Simulation summary

1. CaSn₂ (P3̄m1), under uniaxial strain of +3% in the [112̄0] direction: optPBE-vdW average volume per atom 31 Å^3/atom
2. sulvanite-type Cu3VTe4 (P-43m): r²SCAN average volume per atom 26 Å^3/atom
3. Ta₂PtPd (Cmmm), +1.5% equibiaxial strain in (001): HSEsol average volume per atom 16 Å^3/atom
4. BiPTe₂I₂ (Pm): r2SCAN+D3(BJ) average volume per atom 35 Å^3/atom
5. NbVRuC (P6̄m2): r2SCAN+SOC average volume per atom 13 Å^3/atom
6. Ga₄Te₂SeS (R3m): vdW-DF-C09 average volume per atom 27 Å^3/atom
7. MoPt₂ (Immm): PET-OMat-S (machine-learned potential) average volume per atom 15 Å^3/atom [measured: volume = 15.06 Å³/atom (diffraction)]
8. Cs₂K₂OCl₂ (I4/mmm): r²SCAN average volume per atom 33 Å^3/atom
9. Hf₂CuGa (Fm3̄m): GGA-PBEsol average volume per atom 17 Å^3/atom
10. InTeS (Cmcm), at p = 1.5 GPa: HSE06 average volume per atom 26 Å^3/atom
11. CsYS₂ (P6₃/mmc): AM05 average volume per atom 28 Å^3/atom
12. CuAu-ordered copper thiogallate: GGA-PBEsol (remark: doubtful: two programs disagree under PBEsol) average volume per atom 18 Å^3/atom [measured: CuGaS2 (I-42d): volume = 18.72 Å³/atom (diffraction)]
13. CoNiCd₂ (P4/mmm): r2SCAN+rVV10 average volume per atom 15 Å^3/atom
14. Ga₃AlSb₄ (Amm2): LDA average volume per atom 28 Å^3/atom
15. MgHgS2 (R-3m): r²SCAN average volume per atom 24 Å^3/atom
16. MgMoTeO₆ (magnesium tellurite molybdate) (P312): SevenNet-l3i5 (machine-learned potential) average volume per atom 12 Å^3/atom [measured: MgMoTeO6 (P21212): volume = 13.12 Å³/atom (296 K, diffraction)]
17. HgAs₂ (Fmmm): rev-vdW-DF2 average volume per atom 25 Å^3/atom
18. YNi₄Al (Cmmm): r2SCAN+rVV10 average volume per atom 14 Å^3/atom
19. Hf₃Ga₅ (Pmmm): LDA average volume per atom 17 Å^3/atom
20. InGa5Sb6 (R3), -1% biaxial strain in the (0001) plane: PET-OMAD-S (machine-learned potential) average volume per atom 29 Å^3/atom
21. MgYZn₂Pb (I4̄m2): LDA average volume per atom 20 Å^3/atom
22. MgZn2Cl6 (C2/m): rVV10 average volume per atom 22 Å^3/atom
23. Si₂S₃O (C2): PET-OMAD-S (machine-learned potential) average volume per atom 20 Å^3/atom
24. K₂Pt₃Te₄ (Fmmm): r2SCAN+rVV10+SOC (remark: doubtful: it relaxed to a cell whose proportions differ from the given one's by over 8%) average volume per atom 29 Å^3/atom